First-principles data

Task: estimate the PBE+D3(BJ) result for P2Te3 (No. 14).
Answer: ρ 5.248 g/cm3, mean distance to the closest neighbouring atom 2.557 Å, length of lattice vector a 5.409 Å, b-axis length 16.61 Å, lattice constant c 6.798 Å and β (conventional cell) 112.9 deg

Q: What does DFT (PBEsol) give for GeSnC (No. 156)?
A: The ρ is 6.235 g/cm3, the mean distance to the closest neighbouring atom is 2.164 Å, the length of lattice vector a is 3.294 Å, the lattice constant c is 11.53 Å and the mean first-shell distance at the Sn site is 2.148 Å.

Experiment gives CaSnO3 (perovskite type, Pnma) a density of 5.572 g/cm³ (X-ray cell volume).
Task: estimate the DFT-LDA result for CaSnO3 (No. 99).
Answer: ρ 5.319 g/cm3, mean distance to the closest neighbouring atom 2.076 Å, length of lattice vector a 3.969 Å, lattice constant c 4.098 Å and smallest separation between any tin atom and another atom 1.977 Å

Q: What does DFT (PBEsol) give for ordered Hf0.5Ti0.5OS (No. 65)?
A: The ρ is 5.870 g/cm3, the mean distance to the closest neighbouring atom is 2.162 Å, the length of lattice vector a is 6.699 Å, the b-axis length is 8.663 Å, the lattice constant c is 3.144 Å and the average Hf-site bond length (2 nearest neighbors) is 2.123 Å.

Task: estimate the DFT (PBEsol) result for Sr3AsCl3 (No. 221).
Answer: ρ 3.386 g/cm3, mean distance to the closest neighbouring atom 3.008 Å, length of lattice vector a 6.017 Å and average As-site bond length (6 nearest neighbors) 3.008 Å

Q: What does DFT (PBEsol) give for ordered K0.5Na0.5O4I (No. 166)?
A: The ρ is 3.607 g/cm3, the length of lattice vector a is 5.965 Å and the average K-site bond length (2 nearest neighbors) is 2.730 Å.

Task: estimate the r2SCAN meta-GGA result for PtSb (No. 194) (wurtzite starting geometry).
Answer: ρ 10.69 g/cm3, mean distance to the closest neighbouring atom 2.628 Å, length of lattice vector a 4.552 Å, lattice constant c 5.487 Å and smallest separation between any platinum atom and another atom 2.628 Å

Task: estimate the DFT (PBE) result for Ni2MnTl (Fm-3m).
Answer: ρ 10.83 g/cm3, mean distance to the closest neighbouring atom 2.657 Å, length of lattice vector a 6.136 Å and average Tl-site bond length (8 nearest neighbors) 2.657 Å

In experiments on GeO2 (P3121), the density is 4.2797 g/cm³ (quartz form, X-ray) and a = 4.989, c = 5.653 Å (single crystal, 295 K, single-crystal X-ray diffraction).
Task: estimate the DFT-LDA result for quartz-type GeO2.
Answer: ρ 4.476 g/cm3, length of lattice vector a 4.889 Å and lattice constant c 5.626 Å

Task: estimate the DFT (PBE) result for CoPtAl2 (No. 44).
Answer: ρ 9.678 g/cm3, mean distance to the closest neighbouring atom 2.524 Å, length of lattice vector a 4.001 Å, b-axis length 6.605 Å, lattice constant c 12.00 Å and mean first-shell distance at the Pt site 2.702 Å

Task: estimate the DFT (PBE) result for CoNi3Ge4 (No. 146).
Answer: ρ 8.381 g/cm3, mean distance to the closest neighbouring atom 2.435 Å, length of lattice vector a 6.655 Å, lattice constant c 8.144 Å and average Ge-site bond length (13 nearest neighbors) 2.704 Å

In the lab, KAuO2 (Pmmm) shows a density of 7.06 g/cm³ (X-ray powder diffraction).
Q: What does DFT (PBEsol) give for KAuO2 (No. 164)?
A: The ρ is 7.291 g/cm3, the mean distance to the closest neighbouring atom is 2.362 Å, the length of lattice vector a is 3.434 Å, the lattice constant c is 5.979 Å and the average K-site bond length (8 nearest neighbors) is 2.871 Å.

Experimentally, NaTaO3 (Pm-3m) has a = 3.88 Å (perovskite). Experimentally, NaTaO3 (Pnma) has a density of 7.127 g/cm³ (single crystal).
Task: estimate the DFT-LDA result for cubic NaTaO3.
Answer: ρ 7.003 g/cm3, mean distance to the closest neighbouring atom 2.117 Å, length of lattice vector a 3.909 Å and average Ta-site bond length (6 nearest neighbors) 1.955 Å

Q: What does DFT (PBEsol) give for CaIn2Al2 (No. 44)?
A: The ρ is 4.494 g/cm3, the mean distance to the closest neighbouring atom is 2.817 Å, the length of lattice vector a is 4.507 Å, the b-axis length is 4.583 Å, the lattice constant c is 11.58 Å and the average Ca-site bond length (16 nearest neighbors) is 3.575 Å.

Measurements on InP (cubic -43m, F-43m) find a density of 4787 kg/m³.
Q: What does DFT (PBEsol) give for B1 InP?
A: The ρ is 5.951 g/cm3, the mean distance to the closest neighbouring atom is 2.730 Å, the length of lattice vector a is 5.459 Å and the average P-site bond length (6 nearest neighbors) is 2.730 Å.

Q: What does DFT (PBE) give for B8P3As2Sb3 (No. 156)?
A: The ρ is 4.890 g/cm3, the mean distance to the closest neighbouring atom is 2.068 Å, the length of lattice vector a is 3.450 Å, the lattice constant c is 22.89 Å and the average B-site bond length (4 nearest neighbors) is 2.126 Å.

Q: What does DFT (PBE) give for BiMn2ScO6 (R3)?
A: The ρ is 6.438 g/cm3, the mean distance to the closest neighbouring atom is 2.043 Å, the length of lattice vector a is 5.391 Å, the lattice constant c is 14.14 Å and the average Sc-site bond length (3 nearest neighbors) is 2.133 Å.

Task: estimate the DFT (PBE) result for Cu2CdGeO4 (No. 164).
Answer: ρ 5.650 g/cm3, mean distance to the closest neighbouring atom 1.908 Å, length of lattice vector a 3.302 Å, lattice constant c 11.71 Å and average Cd-site bond length (6 nearest neighbors) 2.274 Å

Q: What does DFT (PBE) give for Cs4BiNbCl12 (R-3m)?
A: The ρ is 3.115 g/cm3, the mean distance to the closest neighbouring atom is 2.772 Å, the length of lattice vector a is 7.766 Å, the lattice constant c is 38.55 Å and the mean first-shell distance at the Cl site is 2.558 Å.

Experiment gives Se (hexagonal, P3121) a density of 4.808 g/cm³ (299 K).
Q: What does PBE+D3(BJ) give for Se (No. 55)?
A: The ρ is 5.919 g/cm3, the mean distance to the closest neighbouring atom is 2.578 Å, the length of lattice vector a is 4.010 Å, the b-axis length is 7.936 Å, the lattice constant c is 2.784 Å and the smallest separation between any selenium atom and another atom is 2.578 Å.

Experimentally, Ta2O5 (phase not stated) has a density of 8.2 g/cm³ (printed as specific gravity).
Q: What does DFT (PBEsol) give for Ta2O5 (Pbam)?
A: The ρ is 6.018 g/cm3, the mean distance to the closest neighbouring atom is 1.864 Å, the length of lattice vector a is 5.710 Å, the b-axis length is 11.95 Å, the lattice constant c is 3.574 Å and the smallest separation between any tantalum atom and another atom is 1.821 Å.

Q: What does r2SCAN meta-GGA give for Be2SbTaAs4 (Pmm2)?
A: The ρ is 5.781 g/cm3, the mean distance to the closest neighbouring atom is 2.367 Å, the length of lattice vector a is 3.907 Å, the b-axis length is 8.110 Å, the lattice constant c is 5.624 Å and the average Be-site bond length (4 nearest neighbors) is 2.307 Å.

Task: estimate the rVV10 result for SnCd3Se2Te2 (No. 6).
Answer: ρ 6.489 g/cm3, mean distance to the closest neighbouring atom 2.920 Å, length of lattice vector a 4.282 Å, b-axis length 4.282 Å, lattice constant c 12.13 Å and β (conventional cell) 90.03 deg

Task: estimate the DFT (PBE) result for Mg3PbS4 (Pm-3m).
Answer: ρ 4.097 g/cm3, mean distance to the closest neighbouring atom 2.745 Å, length of lattice vector a 5.491 Å and average Pb-site bond length (6 nearest neighbors) 2.745 Å

Measurements on AlN (wurtzite, P63mc) at ambient pressure find a density of 3.26 g/cm³ (300 K).
Task: estimate the DFT (PBEsol) result for layered hexagonal AlN (P = 10 GPa).
Answer: ρ 3.609 g/cm3, mean distance to the closest neighbouring atom 1.888 Å and smallest separation between any aluminum atom and another atom 1.888 Å

Task: estimate the DFT (PBEsol) result for HfV3N4 (No. 65).
Answer: ρ 8.691 g/cm3, mean distance to the closest neighbouring atom 2.072 Å, length of lattice vector a 5.904 Å, b-axis length 8.405 Å, lattice constant c 2.983 Å and average V-site bond length (6 nearest neighbors) 2.082 Å

Q: What does PBE+D3(BJ) give for W3ReSSe7 (No. 156)?
A: The ρ is 9.488 g/cm3, the mean distance to the closest neighbouring atom is 2.511 Å, the length of lattice vector a is 3.247 Å, the lattice constant c is 25.36 Å and the average Re-site bond length (6 nearest neighbors) is 2.529 Å.

Q: What does r2SCAN meta-GGA give for Hf2NbN3 (Cmmm)?
A: The ρ is 12.04 g/cm3, the mean distance to the closest neighbouring atom is 2.203 Å, the length of lattice vector a is 4.478 Å, the b-axis length is 13.55 Å and the lattice constant c is 4.472 Å.

Task: estimate the DFT (PBE) result for Pb2HfSnO6 (No. 87).
Answer: ρ 9.551 g/cm3, mean distance to the closest neighbouring atom 2.202 Å, length of lattice vector a 5.803 Å, lattice constant c 8.340 Å and average Pb-site bond length (8 nearest neighbors) 2.786 Å

Task: estimate the r2SCAN meta-GGA result for ordered InP0.4As0.6 (No. 44).
Answer: ρ 5.225 g/cm3, mean distance to the closest neighbouring atom 2.591 Å, length of lattice vector a 4.262 Å, b-axis length 21.32 Å, lattice constant c 6.022 Å and average In-site bond length (4 nearest neighbors) 2.610 Å

Q: What does DFT (PBE) give for ordered Mg0.2Cd0.4Zn0.4S (No. 12)?
A: The ρ is 4.808 g/cm3, the mean distance to the closest neighbouring atom is 2.563 Å, the length of lattice vector a is 11.81 Å, the b-axis length is 5.330 Å, the lattice constant c is 8.336 Å and the β (conventional cell) is 134.7 deg.

Q: What does DFT (PBE) give for SbTe4 (P4/mcc)?
A: The ρ is 6.202 g/cm3, the mean distance to the closest neighbouring atom is 2.933 Å, the length of lattice vector a is 6.474 Å, the lattice constant c is 8.076 Å and the average Sb-site bond length (8 nearest neighbors) is 3.241 Å.